Computed values

DFT (r2SCAN) predicts that KCo4S4 (space group Cmmm, no. 65) has a V/N of 20.6 Å3/atom.
DFT (r2SCAN) gives W4Re3B3 (space group P63mc, no. 186) (treated as non-magnetic) a theoretical density of 17.80 g/cm3, an E_coh of 7.55 eV per atom and a N(EF) of 0.43 per eV per atom.
DFT (r2SCAN) predicts that ordered Rb0.5K1.5S (space group P-4m2, no. 115) has a theoretical density of 2.09 g/cm3 and a signed distance to the hull of all other phases (positive above) of 11 meV/atom.
In the lab, CuCrO2 (R-3m) shows a band gap of 3.2 eV. r2SCAN+U predicts that delafossite cuprous chromite has a calculated bandgap energy of 2.13 eV.
r2SCAN+U gives KV2O5 (space group Cmme, no. 67) a magnetic moment per atom of 0.00 μB/atom.
r2SCAN+U gives K2NiOsO6 (space group Fm-3m, no. 225) a calculated minimum vertical gap between the valence and conduction bands of 1.46 eV.
DFT (r2SCAN) predicts that La2PdH3O2 (space group C2/m, no. 12) has a V/N of 13.6 Å3/atom.
r2SCAN+rVV10 gives KInBr3 (space group P-3) a V/N of 33.4 Å3/atom.
As measured, MnF3 (C2/c) has a formation enthalpy of -261 kcal/mol, or -2.83 eV/atom (298.15 K). PBE+U gives manganese(III) fluoride (MnF3) (space group C2/c, no. 15) a ΔHf of -2.79 eV per atom.
DFT (r2SCAN) predicts that Ti5Be2B4 (space group Cmmm, no. 65) has a largest atomic magnetic moment of 0.59 Bohr magnetons, a magnetization of 0.00 T, a magnitude of the spin polarization at the Fermi level of 0.0 % and an energy by which FM order is favored over the best competing order of -18.2 meV per magnetic atom.
DFT (r2SCAN) gives Sr3Er2O6 (space group R-3c, no. 167) a V/N of 15.6 Å3/atom.
an optimally tuned hybrid (PBE-based) predicts that Rb2TiSe3 (space group Cmcm, no. 63) has a SR exact-exchange weight from optimal tuning of 33.0 % and a quadratic spread of the Wannier function used to tune the functional of 2.51 Å².
DFT (r2SCAN) predicts that Cu4Mn3ThO12 (space group Im-3, no. 204) has a ΔHf of -1.67 eV per atom.
r2SCAN+D4 gives PH3S (space group P-1) a calculated bandgap energy of 3.10 eV.
Experimentally, NbC (Fm-3m) has a volume of 11.16 Å³/atom (diffraction). DFT (r2SCAN) gives niobium carbide (NbC) (space group P-6m2, no. 187) a V/N of 11.7 Å3/atom.
r2SCAN+rVV10 gives BaPd2Ga (space group P63/mmc) a magnetic moment per atom of 0.00 μB/atom.